Simulation summary

compound	space group	case	functional	volume [Å³/atom]	observed
α-Li3Sb	-	-	SevenNet-l3i5 (machine-learned potential)	20.0	volume 19.88 Å³/atom (diffraction)
TiSi2C3	P3m1	ε_[0001] = -1%, uniaxial	GGA-PBEsol	11.1	-